Simulation summary

| crystal | symmetry | case | theory | remark | result | experimental value |
|---|---|---|---|---|---|---|
| CuInSeS | R3m | at 300 K | r²SCAN | metallic, and in good metals electrons carry most of the heat; the lattice part leaves out scattering by electrons, so may be too high | phonon thermal conductivity (κph) 6.1 W/(m·K); κL (isotopically pure) 6.2 W/(m·K); phonon thermal conductivity κph in grains of size 100 nm 3.3 W/(m·K); lattice heat diffusivity 3.6 mm²/s; ρc_v 1.70 MJ/(m³ K); specific-heat-weighted anharmonic phonon linewidth in percent of frequency 3.3 | - |
| tetragonal O6 Pt1 Te1 Zn1 | P42nm | at a temperature of 300 K | r²SCAN | - | phonon thermal conductivity (κph) 17 W/(m·K); κL (isotopically pure) 18 W/(m·K); phonon thermal conductivity κph in grains of size 100 nm 10 W/(m·K); lattice heat diffusivity 6.2 mm²/s; ρc_v 2.78 MJ/(m³ K); specific-heat-weighted anharmonic phonon linewidth in percent of frequency 0.86 | - |
| Ca4Se3S | P4/mmm | at 600 K | r2SCAN+rVV10 | - | phonon thermal conductivity (κph) 6.1 W/(m·K); κL (isotopically pure) 6.3 W/(m·K); phonon thermal conductivity κph in grains of size 100 nm 4.1 W/(m·K); lattice heat diffusivity 3.8 mm²/s; ρc_v 1.63 MJ/(m³ K); specific-heat-weighted anharmonic phonon linewidth in percent of frequency 2.3 | - |
| monoclinic Fe3 Mn1 Te4 | Cm | at a temperature of 300 K | r²SCAN | - | a-axis phonon thermal conductivity κph 2.8 W/(m·K); b-axis lattice thermal conductivity 2.6 W/(m·K); κL along c 3.2 W/(m·K) | - |
| A15 Nb3Pt | - | at a temperature of 600 K | r²SCAN | metallic, and in good metals electrons carry most of the heat; by PBEsol + spin-orbit coupling, their part is 2.6 W/(m K) at 300 K; the lattice part leaves out scattering by electrons, so may be too high | phonon thermal conductivity (κph) 6.4 W/(m·K); κL (isotopically pure) 6.4 W/(m·K); phonon thermal conductivity κph in grains of size 100 nm 5.0 W/(m·K); lattice heat diffusivity 2.7 mm²/s; ρc_v 2.37 MJ/(m³ K); specific-heat-weighted anharmonic phonon linewidth in percent of frequency 1.3 | - |
| orthorhombic Na2 Pd1 Se2 | Cmc21 | at a temperature of 300 K | r²SCAN | - | a-axis phonon thermal conductivity κph 3.5 W/(m·K); b-axis lattice thermal conductivity 0.81 W/(m·K); κL along c 0.68 W/(m·K) | - |
| scheelite-type SrMoO4 | I41/a | at a temperature of 300 K | r²SCAN | - | a-axis phonon thermal conductivity κph 3.9 W/(m·K); b-axis lattice thermal conductivity 3.9 W/(m·K); κL along c 3.3 W/(m·K) | thermal conductivity = 4.2 W/(m K) (in the basal plane, 300 K), thermal conductivity = 4.2 W/(m K) (tetragonal, single crystal, along c, 300 K) |
| defect chalcopyrite MnGa2Se4 | - | at a temperature of 300 K | r²SCAN | - | phonon thermal conductivity (κph) 6.5 W/(m·K); κL (isotopically pure) 6.6 W/(m·K); phonon thermal conductivity κph in grains of size 100 nm 3.4 W/(m·K); lattice heat diffusivity 4.2 mm²/s; ρc_v 1.55 MJ/(m³ K); specific-heat-weighted anharmonic phonon linewidth in percent of frequency 0.85 | - |
| monoclinic Pt2 S3 Se1 | C2/m | at a temperature of 600 K | r2SCAN+rVV10 | - | phonon thermal conductivity (κph) 29 W/(m·K); κL (isotopically pure) 30 W/(m·K); phonon thermal conductivity κph in grains of size 100 nm 14 W/(m·K); lattice heat diffusivity 15 mm²/s; ρc_v 1.94 MJ/(m³ K); specific-heat-weighted anharmonic phonon linewidth in percent of frequency 0.83 | - |
| ferroelectric orthorhombic HfO2 | - | at a temperature of 600 K | r²SCAN | - | phonon thermal conductivity (κph) 5.5 W/(m·K); κL (isotopically pure) 5.5 W/(m·K); phonon thermal conductivity κph in grains of size 100 nm 4.2 W/(m·K); lattice heat diffusivity 1.6 mm²/s; ρc_v 3.44 MJ/(m³ K); specific-heat-weighted anharmonic phonon linewidth in percent of frequency 3.7 | - |
| B20 RuGe | P213 | at a temperature of 600 K | r²SCAN | - | phonon thermal conductivity (κph) 4.4 W/(m·K); κL (isotopically pure) 4.5 W/(m·K); phonon thermal conductivity κph in grains of size 100 nm 3.4 W/(m·K); lattice heat diffusivity 1.6 mm²/s; ρc_v 2.84 MJ/(m³ K); specific-heat-weighted anharmonic phonon linewidth in percent of frequency 1.6 | - |
| tetragonal Ce1 F1 S1 | P4/nmm | at a temperature of 300 K | r²SCAN | - | phonon thermal conductivity (κph) 4.7 W/(m·K); κL (isotopically pure) 4.7 W/(m·K); phonon thermal conductivity κph in grains of size 100 nm 3.5 W/(m·K); lattice heat diffusivity 2.3 mm²/s; ρc_v 2.06 MJ/(m³ K); specific-heat-weighted anharmonic phonon linewidth in percent of frequency 2.3 | - |
| Ba4FeRuO8 | Cmmm | at 300 K | r2SCAN+U | - | phonon thermal conductivity (κph) 5.0 W/(m·K); κL (isotopically pure) 5.0 W/(m·K); phonon thermal conductivity κph in grains of size 100 nm 3.2 W/(m·K); lattice heat diffusivity 2.2 mm²/s; ρc_v 2.28 MJ/(m³ K); specific-heat-weighted anharmonic phonon linewidth in percent of frequency 2.4 | - |
| trigonal As1 Ca1 O6 Ta1 | P-31c | at a temperature of 600 K | r²SCAN | - | a-axis phonon thermal conductivity κph 3.5 W/(m·K); b-axis lattice thermal conductivity 3.5 W/(m·K); κL along c 1.8 W/(m·K) | - |
| rutile-type PdF2 | P42/mnm | at 300 K | r²SCAN | - | phonon thermal conductivity (κph) 11 W/(m·K); κL (isotopically pure) 11 W/(m·K); phonon thermal conductivity κph in grains of size 100 nm 7.8 W/(m·K); lattice heat diffusivity 4.1 mm²/s; ρc_v 2.60 MJ/(m³ K); specific-heat-weighted anharmonic phonon linewidth in percent of frequency 1.7 | - |
| tetragonal Ag1 Al3 As2 Se2 | P-4m2 | at a temperature of 600 K | r²SCAN | - | a-axis phonon thermal conductivity κph 1.6 W/(m·K); b-axis lattice thermal conductivity 1.6 W/(m·K); κL along c 0.45 W/(m·K) | - |
| Na3AuS2 | R-3c | at 300 K | r²SCAN | - | a-axis phonon thermal conductivity κph 1.6 W/(m·K); b-axis lattice thermal conductivity 1.6 W/(m·K); κL along c 2.7 W/(m·K) | - |
| InAlSb2 | P-4m2 | at 600 K | r2SCAN+rVV10 | - | a-axis phonon thermal conductivity κph 7.3 W/(m·K); b-axis lattice thermal conductivity 7.3 W/(m·K); κL along c 5.8 W/(m·K) | - |
| monoclinic Mo1 N3 Y1 | C2/c | at a temperature of 300 K | r²SCAN | - | a-axis phonon thermal conductivity κph 5.2 W/(m·K); b-axis lattice thermal conductivity 4.2 W/(m·K); κL along c 8.3 W/(m·K) | - |
| CdGaAsS | R3m | at 600 K | r²SCAN | - | phonon thermal conductivity (κph) 5.9 W/(m·K); κL (isotopically pure) 6.0 W/(m·K); phonon thermal conductivity κph in grains of size 100 nm 3.6 W/(m·K); lattice heat diffusivity 3.5 mm²/s; ρc_v 1.70 MJ/(m³ K); specific-heat-weighted anharmonic phonon linewidth in percent of frequency 2.3 | - |
| trigonal C2 Pt1 Rb2 | P-3m1 | at a temperature of 300 K | r²SCAN | - | phonon thermal conductivity (κph) 6.5 W/(m·K); κL (isotopically pure) 6.6 W/(m·K); phonon thermal conductivity κph in grains of size 100 nm 5.3 W/(m·K); lattice heat diffusivity 5.0 mm²/s; ρc_v 1.31 MJ/(m³ K); specific-heat-weighted anharmonic phonon linewidth in percent of frequency 2.4 | - |
| tetragonal Eu1 F1 Sb1 Zn1 | P4/nmm | at a temperature of 300 K | r²SCAN | - | phonon thermal conductivity (κph) 2.5 W/(m·K); κL (isotopically pure) 2.5 W/(m·K); phonon thermal conductivity κph in grains of size 100 nm 1.9 W/(m·K); lattice heat diffusivity 1.3 mm²/s; ρc_v 1.87 MJ/(m³ K); specific-heat-weighted anharmonic phonon linewidth in percent of frequency 2.9 | - |
| α-Zn2SiO4 | - | at a temperature of 600 K | r²SCAN | - | phonon thermal conductivity (κph) 2.9 W/(m·K); κL (isotopically pure) 3.0 W/(m·K); phonon thermal conductivity κph in grains of size 100 nm 2.3 W/(m·K); lattice heat diffusivity 0.99 mm²/s; ρc_v 2.98 MJ/(m³ K); specific-heat-weighted anharmonic phonon linewidth in percent of frequency 3.5 | - |
| hexagonal Au1 Ir1 S2 | P63/mmc | at a temperature of 600 K | r²SCAN | - | a-axis phonon thermal conductivity κph 17 W/(m·K); b-axis lattice thermal conductivity 17 W/(m·K); κL along c 20 W/(m·K) | - |